Calculated properties

Q: What does PBE+D3 give for an atomically thin sheet of epsilon-InSe (P-6m2, No. 187) (2L)?
A: The electron affinity is 4.64 eV.
Experiment gives InSe (layered, R3m) an electron affinity of 4.45 eV (few layers).

Q: What does PBE+D3(BJ) give for an atomically thin sheet of ZrSSe (R3m, No. 160) (1-layer-thick film) (remark: doubtful)?
A: The electron affinity is 5.59 eV.

Task: estimate the r²SCAN result for an atomically thin sheet of Ge5SiAsP5 (remark: doubtful).
Answer: electron affinity 4.13 eV

Task: estimate the PBEsol result for the (11-20) surface of ZnGePAs (R3m) (3.9 Å film).
Answer: electron affinity 4.37 eV

Task: estimate the PBE result for the (11-20) surface of GaAlNAs (P3m1) (5.4 Å film).
Answer: electron affinity 4.64 eV

Q: What does PBE give for a (11-20) slab of InGaNAs (P3m1, No. 156) (d_slab = 7.5 Å)?
A: The electron affinity is 4.44 eV.

Task: estimate the BLYP result for a slab model of the (11-20) surface of YAlO3 (~8 Å thick, indexed on the ordered crystal's axes, outermost O replaced by Se).
Answer: electron affinity 4.07 eV

Q: What does HSE06 give for a (11-20) slab of ordered InAs0.5Sb0.5 (P3m1, No. 156) (d_slab = 9.0 Å)?
A: The electron affinity is 3.83 eV.

Q: What does HSE06@PBE give for the (110) surface of Na3Li3Cl4I2 (P2/m) (10.4 Å film)?
A: The electron affinity is 2.24 eV.

Q: What does PBEsol give for a (010) slab of Li2AgCl3 (Immm, No. 71) (d_slab = 10.5 Å)?
A: The electron affinity is 2.85 eV.

Task: estimate the PBEsol result for an atomically thin sheet of WS2 (P6_3/mmc, No. 194) (2L).
Answer: electron affinity 3.95 eV
Experiment gives WS2 (R3m) an electron affinity of 3.62 eV (film, 1 layer, inverse photoemission with UPS).

Task: estimate the PBEsol result for the (010) surface of SnSi5 (Imm2) (17.8 Å film, hydrogen-capped).
Answer: electron affinity 3.83 eV

Task: estimate the PBE result for the (100) surface of orthorhombic MgGeN2 (Pna21) (11.1 Å film).
Answer: electron affinity 3.55 eV

Q: What does r²SCAN give for the (010) surface of In2AlAsSb2 (Imm2) (6.6 Å film)?
A: The electron affinity is 4.44 eV.

Task: estimate the PBEsol result for a (11-20) slab of ordered Cd0.2Zn0.8S (R3m, No. 160) (d_slab = 3.8 Å).
Answer: electron affinity 3.42 eV

Q: What does PBEsol give for the (11-20) surface of CdHgZn3S5 (R3m) (5.9 Å film)?
A: The electron affinity is 4.06 eV.